Cs2CaCl4 (#139), (100) surface
functional: r²SCAN
surface energy per unit area: 0.2 J/m2

WCoB (Pnma), pH: 0
functional: a Pourbaix diagram (r²SCAN, with tabulated energies of ions and oxides)
ΔG_pbx (pH 0, 0.34 V): 2.37 eV atom⁻¹
fraction of non-O, non-H atoms dissolved or released as gas at pH 0 and 0.34 V: 67 %
volume of oxygen-bearing solid decomposition products relative to the original volume at 0.34 V and pH 0: 1.8

Li2Sr3(O2)4 (#12)
functional: HSE06
formation energy: -1.7 eV atom⁻¹

ordered Mg0.2Hg0.4Cd0.4Te (#119)
functional: r²SCAN+rVV10
total magnetic moment per atom: 0.0 Bohr magnetons per atom

Fe3CoAl4 (#123), (112) surface
functional: r²SCAN
work function φ: 4.5 eV

P4S10 (#2)
functional: r²SCAN+D4
surface sulfur vacancy formation energy: 0.22 eV

BaSc2IrGe (#129)
functional: r²SCAN
ρ_calc: 5.96 g/cm³
ΔE vs. competing phases: 32 meV atom⁻¹
cohesive energy: 5.08 eV atom⁻¹
density of states at the Fermi energy: 0.52 per eV per atom

Ag2BeSnSe4 (#82)
functional: r²SCAN+rVV10
total magnetic moment per atom: 0.0 Bohr magnetons per atom